Computed values

Pb₂TiSnO₆ (Pmm2)
functional: TPSS
remark: doubtful: it includes the strain energy of another functional's geometry
formation energy: -1.94 eV/atom

WTiC2 (Pmm2)
functional: PET-MAD-S 1.6 (machine-learned potential)
formation energy: -0.36 eV/atom

ordered Ba₀.₅Sr₀.₅HfO₃ (Fm-3m), biaxially strained by -3.6% in the (001) plane
functional: r2SCAN
calculated smallest direct gap: 4.184 eV

Ag2HgI4 (I-4)
functional: PBE0@PBE
calculated band gap: 2.92 eV
observed: Ag2HgI4 (I-4): band gap 2.45 eV (nanostructure, diffuse reflectance)

PtNiSi₂ (Pmn2₁), (010) biaxial strain, ε∥ = +4.5%, ε⊥ = 0
functional: LDA
density of states within about 0.2 eV of the Fermi level: 0.366 states/eV per atom

zinc-blende BP, biaxially strained by +2.4% in the (001) plane
functional: WC
energy relative to the unstrained cell: 15.70 meV/atom
mean in-plane stress, positive in tension: 8.569 GPa

B₂NP (Imm2)
functional: rVV10
lattice constant a: 2.882 Å
lattice constant b: 28.26 Å
lattice constant c: 5.076 Å
density: 2.140 g/cm³
mean distance to the nearest neighbour: 1.623 Å

CaCdGeP₂ (P6₃mc), -2% [11-20] uniaxial strain
functional: PBE
energy relative to the unstrained cell: 2.381 meV/atom
uniaxial stress, positive in tension: -1.550 GPa

WO₂ (P4₂/mnm), lattice parameters set to SnO₂ values
functional: LDA
density of states within about 0.2 eV of the Fermi level: 0.839 states/eV per atom

SnHfO2S (P4/mmm)
functional: PBEsol
calculated smallest direct gap: 0.647 eV

Pb₂AlTaO₆ (Fm-3m)
functional: PW91
hole mass (harmonic mean over directions): 0.449 m_e

8H-ZnS (P6₃mc), +1% [0001] uniaxial strain
functional: SevenNet-l3i5 (machine-learned potential)
volume: 20.3 Å³/atom
observed: unstrained ZnS (8-layer polytype, P63mc): volume 19.71 Å³/atom (diffraction)